First-principles data

| Crystal | Space group | System | Theory | Remark | Result | experimental value |
|---|---|---|---|---|---|---|
| Cd3In2GeO8 | Cm, no. 8 | [100] axis strained uniaxially by -3% | PBE | - | electron effective mass 0.16 m0 | - |
| MgCd3Se4 | Amm2 | +3% uniaxial strain along [100] | MACE-MPA-0+D3(BJ) (machine-learned potential) | - | mean atomic volume 28.3 Å³ per atom | - |
| In2Ga5As7 | R3m | +2% biaxial strain in the (0001) plane | PBE | - | mean atomic volume 26.2 Å³ per atom | - |
| WMo3C4 | Pmm2 | +1.6% biaxial strain in the (001) plane | SevenNet-0 (machine-learned potential) | - | strain-induced change in total energy 9.500 meV per atom; average of the two in-plane principal stresses (tension taken as positive) 8.690 GPa | - |
| Nb4AsP3 | Pmm2, no. 25 | under biaxial strain of +2% in the (001) plane, other dimensions fixed | r2SCAN | - | density of electronic states g(E) within roughly 0.2 eV on either side of the Fermi level 0.135 states/eV per atom; strain-induced change in total energy 17.98 meV per atom; average of the two in-plane principal stresses (tension taken as positive) 8.708 GPa | - |
| Sc2V2GeSi | P4mm, no. 99 | [100] axis strained uniaxially by +2% | WC | - | magnetic moment per atom 0.11 μB/atom | - |
| GaAlSb2 | R3m | - | PBEsol | - | cell parameter a 4.343 angstrom; lattice constant c 21.27 angstrom; D_calc 4.877 g/cm3; ⟨dNN⟩ 2.655 angstrom; shortest Al–neighbor distance in the first coordination shell 2.662 angstrom; distance from aluminum to the furthest atom in its first coordination sphere 2.672 angstrom | - |
| InAlSb2 | R3m, no. 160 | [0001] axis strained uniaxially by -3% | PBE | - | theoretical Eg (direct) 0.386 eV | - |
| zincblende beryllium telluride | - | - | WC | doubtful: it includes the strain energy of another functional's geometry | energy relative to wurtzite -4.42 meV per atom | - |
| LiCoSc2 | Fm-3m, no. 225 | - | PBEsol | - | E_form -0.15 eV per atom | - |
| potassium hexabromoselenate(IV) | Fm-3m, no. 225 | [110] axis strained uniaxially by -1% | MACE-MPA-0+D3(BJ) (machine-learned potential) | - | strain-induced change in total energy 0.214 meV per atom; applied uniaxial stress (σ > 0 for tension) -0.223 GPa | - |
| mercurous sulphate | P2/c, no. 13 | -3% (001) biaxial strain | r2SCAN+D3(BJ) | - | mean atomic volume 16.3 Å³ per atom | unstrained Hg2SO4 (P2/c): volume = 16.61 Å³/atom (diffraction) |